formula & symmetry & case & measured & theory & remark & result \\
\hline
PtPdSe$_{4}$ & C2/m & +0.75% biaxial strain in the (100) plane & - & r²SCAN+D3(BJ) & - & DOS near E$_{F}$ (about ±0.2 eV) 0.308 states/eV per atom; strain energy per atom 1.206 meV atom⁻¹; mean in-plane normal stress in the tension-positive convention 1.260 GPa \\
InGa2N2Sb & Cm & - & - & r2SCAN meta-GGA & doubtful & DOS near E$_{F}$ (about ±0.4 eV) 0.152 states/eV per atom \\
Cu2CaSnSSe3 & Cm & - & - & DFT (PBEsol) & - & theoretical direct gap E$_{g}$,dir 0.433 eV \\
RbLiZnS$_{2}$ & C2/c & - & - & r2SCAN meta-GGA & - & mean bond length between the Li site and its 4 nearest neighbours 2.477 Å \\
Ti$_{3}$GeO$_{8}$ & Pmmm & on the lattice of Sn3GeO8 & - & r2SCAN meta-GGA & - & theoretical band gap E$_{g}$ 1.32 eV \\
rock-salt SrSe & - & - & volume 30.23 Å³/atom (diffraction) & DFT (PBEsol) & - & average volume per atom 29.7 Å³ per atom \\
Al4P2AsSb & P3m1 & - & - & DFT (PBEsol) & - & v$_{t}$ (polycrystal) 3.356 km s⁻¹; Debye temperature from elastic constants 391.3 K \\
NbRuCuAl & F$\bar{4}$3m & - & - & r²SCAN-L & - & DOS near E$_{F}$ (about ±0.2 eV) 0.942 states/eV per atom; mean Fermi speed 2.506 10⁵ m/s \\
Sc3BSn & Pm-3m & - & - & HSE06 hybrid DFT & - & theoretical band gap E$_{g}$ 0.00 eV \\
BaAl2O4 & P6322 & -0.75% uniaxial strain along [1-100] & unstrained BaAl2O4 (P63): band gap 5.8 eV (approximate) & r²SCAN+rVV10 & - & theoretical band gap E$_{g}$ 4.45 eV \\
V$_{2}$Ga & I4/mmm & on the lattice of V2Al & - & r²SCAN+D3(BJ) & doubtful & bare c-axis plasma frequency ω$_{p}$,c 2.107 eV \\
In$_{2}$Sb$_{2}$S$_{3}$Te$_{3}$ & R$\bar{3}$m & - & - & rVV10 & - & average volume per atom 28.1 Å³ per atom \\
InGa$_{2}$Al$_{2}$P$_{5}$ & Cm & - & - & r²SCAN0 & - & theoretical direct gap E$_{g}$,dir 3.019 eV \\
LiFeTi$_{2}$O$_{6}$ & R3 & - & - & r²SCAN+rVV10 & not the ground state & magnetization M 0.50 μB per atom \\
CaTa$_{2}$O$_{6}$ & P$\bar{3}$1m & - & - & r2SCAN meta-GGA & - & K$_{0}$ 116 GPa \\
CdZn$_{2}$SSe$_{2}$ & Cm & +3% uniaxial strain along [100] & - & DFT (PBEsol) & doubtful & ε(0) 10.7 \\
Li$_{2}$Pb$_{2}$S$_{3}$ & C2/m & - & - & LC-ωPBE & without LO-TO splitting & maximum zone-center phonon frequency (no LO-TO splitting) 411 cm^-1 \\
Ni$_{4}$AgIn & Cmmm & - & - & DFT (PBEsol) & - & lowest optical phonon frequency at Γ (imaginary shown as negative) 106.0 cm^-1 \\
Li$_{2}$InRhO$_{4}$ & P2/m & - & - & HSE06 hybrid DFT & - & K$_{0}$ 120 GPa \\
Co5Pd & P-3m1 & at 15 GPa & - & DFT (PBEsol) & - & DOS near E$_{F}$ (about ±0.2 eV) 1.042 states/eV per atom; spin polarization near E$_{F}$ -68.38 %; largest atomic spin magnetic moment 1.721 Bohr magnetons \\
Cs3Na3As2 & R-3m & - & - & OFR2 & - & theoretical band gap E$_{g}$ 0.45 eV \\
RbC & Immm & - & - & r2SCAN meta-GGA & - & theoretical direct gap E$_{g}$,dir 3.487 eV \\
Sr$_{2}$AuAs & Fm$\bar{3}$m & - & - & PET-OMat-S (machine-learned potential) & - & isotropic average of the lattice thermal conductivity tensor at room temperature 1.097 W/m-K; Tr(κ$_{L}$)/3 at room temperature with zero isotopic mass variance 1.098 W/m-K \\
CaYCuZn & F$\bar{4}$3m & - & - & r2SCAN meta-GGA & - & electrical resistivity at 300 K 24.1 μΩ·cm \\